Simulation summary

MoTiN [I4<sub>1</sub>md, #109] | DFT-PBEsol | a 4.187 angstrom | c-axis length 8.088 angstrom | mass per unit volume 7.393 g/cm^3 | average nearest-neighbor distance ⟨d<sub>NN</sub>⟩ 2.036 angstrom
pyrite-type platinum dibismuthide [Pa-3, #205] | DFT-PBEsol | average volume per atom 25.3 A^3/atom; vs experimental value: volume 25.08 Å³/atom (diffraction)
InY<sub>2</sub>N<sub>3</sub> [P-3m1, #164], fixed Sc<sub>2</sub>InN<sub>3</sub> cell | DFT-PBEsol | electron effective mass 0.39 m0
AuIn2Sn [P-6m2] | DFT (r2SCAN) | ρλ figure of merit for c-axis transport 8.412 10⁻¹⁶ Ω m²
chromium disilicide [P6<sub>4</sub>22, #181] | DFT-PBEsol | formation energy from the elements -0.47 eV/atom; vs experimental value: formation enthalpy -23 kcal/mol (298 K)
TiNbN<sub>2</sub> [P4/nmm, #129] | DFT (r2SCAN) | electronic DOS in a window of about ±0.2 eV centered on the Fermi energy 0.427 states/eV per atom
zinc-blende CdS [F-43m] | hybrid DFT (HSE06) | theoretical band gap 2.21 eV; vs experimental value: band gap 2.42 eV (sphalerite, 298 K)
Na3OCl [Pm-3m], +1% biaxial strain in the (001) plane | DFT-PBEsol (remark: without LO-TO splitting) | top zone-centre optical mode 420 cm⁻¹
scheelite-type barium tungstate | DFT (LDA) | average volume per atom 15.8 A^3/atom
cubic indium phosphide [F-43m, #216] | PBE+D3(BJ) | average volume per atom 25.5 A^3/atom; vs experimental value: volume 25.27 Å³/atom (diffraction)
AlCuRu [F-43m, #216] | PET-OMAD-S (machine-learned potential) | bulk modulus K 161 GPa
Al<sub>2</sub>PSb [P-4m2, #115] | PET-OMAD-S+D3(BJ) (machine-learned potential) | average volume per atom 23.7 A^3/atom
cubic rhenium trioxide, 15 GPa | DFT-PBEsol | a 3.702 angstrom | mass per unit volume 7.663 g/cm^3 | average nearest-neighbor distance ⟨d<sub>NN</sub>⟩ 1.851 angstrom | minimum first-shell distance around Re 1.851 angstrom | distance from Re to its farthest first-shell neighbor 1.851 angstrom | volume change -5.035 %; vs experimental value: ReO3 (Pm-3m) at ambient pressure: density 7.43 g/cm³; ReO3 (simple cubic, Pm-3m) at ambient pressure: a = 3.734 Å
ZrVC [R3m] | DFT-PBEsol | intrinsic resistivity at 300 K 30.1 micro-ohm cm
MgZnO2 [P-6m2], -1% uniaxial strain along [1-100] | DFT-PBEsol | longitudinal acoustic velocity (polycrystalline average) 6.866 km s⁻¹ | transverse wave speed c<sub>T</sub> in a polycrystalline solid 3.373 km s⁻¹ | Debye temperature Θ<sub>D</sub> from the average sound velocity 504.8 K
TiY<sub>3</sub>N<sub>4</sub> [Pm-3m, #221] | DFT-PBEsol | Debye temperature Θ<sub>D</sub> from the average sound velocity 686.6 K
L21 AlCu<sub>2</sub>Zr | PW91 | formation energy from the elements -0.37 eV/atom
magnesium aluminate spinel [Fd-3m, #227], under biaxial strain of -3% in the (001) plane | PBE0@PBE | theoretical smallest direct gap 8.053 eV
InBPSb [P3m1, #156] | PET-OMAD-S (machine-learned potential) | lowest zone-center optical phonon frequency (negative if imaginary) 69.74 cm⁻¹ | orientation-averaged phonon thermal conductivity at 300 K 24.82 W/(m K) | in-plane (⊥ c) lattice thermal conductivity at 300 K 28.34 W/(m K) | c-axis lattice thermal conductivity at 300 K 17.77 W/(m K) | κ<sub>l</sub>,avg (300 K, no isotope scattering) 25.28 W/(m K)
wurtzite aluminum nitride, +1.5% uniaxial deformation along [1-100] | r²SCAN+D3(BJ) | hole eff. mass (directional harmonic avg.) 0.691 m0
Al<sub>2</sub>InP<sub>2</sub>N [I-4m2, #119] | HSE06@PBE | theoretical band gap 1.17 eV
NbMo5Pt2 [P-4m2] | DFT (r2SCAN) | formation energy from the elements -0.17 eV/atom
zinc silicon nitride [P3m1, #156], 4.5 GPa | SCAN | electron effective mass 0.27 m0
rhombohedral aluminum carbide, 20 GPa | DFT-PBEsol | bulk modulus K 239 GPa; vs experimental value: Al4C3 (R-3m) at ambient pressure: bulk modulus 233 GPa